Calculated properties

| Compound | Space group | System | Functional | Remark | Result | lab value |
|---|---|---|---|---|---|---|
| rhombohedral Al5N2P2Sb | R3m, no. 160 | +0.75% strain applied along the [11-20] axis | r²SCAN | - | a-axis length 3.595 Å; unit-cell parameter c 46.36 Å; density 3.310 g/cm^3; average nearest-neighbor distance ⟨d_NN⟩ 2.116 Å; minimum first-shell distance around Al 1.859 Å; maximum first-shell Al–neighbour separation r_max 2.355 Å | - |
| monoclinic Ag3WNbTa | Pm, no. 6 | - | r²SCAN | - | mean first-shell distance ⟨R⟩ for the Ag site 2.992 Å | - |
| L12 Ni3Sn | Pm-3m | - | HSE06 | - | volume per atom 12.5 Å^3/atom | volume = 13.03 Å³/atom (diffraction) |
| cubic SnCoGd3 | Pm-3m, no. 221 | - | r²SCAN | without LO-TO splitting | highest-frequency Γ mode without LO–TO splitting 168 cm^-1 | - |
| tetragonal CoAu2Sr2O2S2 | I4/mmm, no. 139 | - | PBEsol | - | volume per atom 16.1 Å^3/atom | - |
| bismuthinite (Bi2S3) | Pnma | - | rev-vdW-DF2 | doubtful: it includes the strain energy of another functional's geometry | formation energy from the elements -0.50 eV atom⁻¹ | formation enthalpy = -143.1 kJ/mol (bismuthinite) |
| hexagonal PbAuZr | P-6m2, no. 187 | - | rev-vdW-DF2 | - | formation energy from the elements -0.16 eV atom⁻¹ | - |
| orthorhombic ordered CsAgZn0.5Hg0.5Se2 | C222, no. 21 | - | PET-MAD-S 1.6 (machine-learned potential) | - | largest normal-mode wavenumber at the simulation cell's Brillouin-zone center 171.2 cm^-1 | - |
| trigonal Sr2SiN2F2 | P-3m1, no. 164 | - | PET-MAD-S 1.6 (machine-learned potential) | without LO-TO splitting | highest-frequency Γ mode without LO–TO splitting 1322 cm^-1 | - |
| zinc-blende BeTe | - | +1% strain applied along the [001] axis | DD-RSH-CAM | - | calculated E_gap 2.85 eV | unstrained BeTe (F-43m): band gap = 2.8 eV |
| orthorhombic CuPtCo | Imm2, no. 44 | - | WC | - | total magnetic moment per atom 0.72 Bohr magnetons per atom | - |
| tetragonal PbTa2 | I4/mmm, no. 139 | biaxially strained by -3.6% in the (110) plane | HSE06 | - | wavenumber of the lowest-lying optical phonon at the Brillouin zone centre (negative if imaginary) 118.0 cm^-1 | - |
| tetragonal GaMg3N3 | P4/mmm, no. 123 | - | PBEsol | without LO-TO splitting | highest-frequency Γ mode without LO–TO splitting 799 cm^-1 | - |
| rhombohedral InAg5 | R32, no. 155 | - | r²SCAN+D3(BJ) | - | calculated E_gap 0.00 eV | - |
| cubic CsBH4 | F-43m, no. 216 | - | HSE06 | - | formation energy from the elements -0.43 eV atom⁻¹ | CsBH4 (Fm-3m): formation enthalpy = -63 kcal/mol |
| monoclinic Mo2WSTe3Se2 | Cm, no. 8 | - | rVV10 | - | wavenumber of the lowest-lying optical phonon at the Brillouin zone centre (negative if imaginary) 75.99 cm^-1 | - |